Benchmark for Nb4CoSi (P4/mcc)

### Superconducting temperature
| source | value | notes |
|---|---|---|
| DFT (r2SCAN) | 6.2 K | calculated |
| anisotropic Eliashberg theory in r2SCAN | 6.4 K | calculated |
| r2SCAN, by McMillan's formula | 6.6 K | calculated |
| isotropic Eliashberg theory in r2SCAN | 6.3 K | calculated |
| r2SCAN, by Allen and Dynes formula | 6.8 K | calculated |
| expt. | 6 K | - |

### Band gap
| source | value | notes |
|---|---|---|
| DFT-PBE | 0.00 eV | calculated |
| DFT (LDA) | 0.00 eV | calculated |
| DFT-PBEsol | 0.00 eV | calculated |
| DFT (r2SCAN) | 0.00 eV | calculated |
| AM05 | 0.00 eV | calculated |
| expt. | 0 eV | a metal, no gap |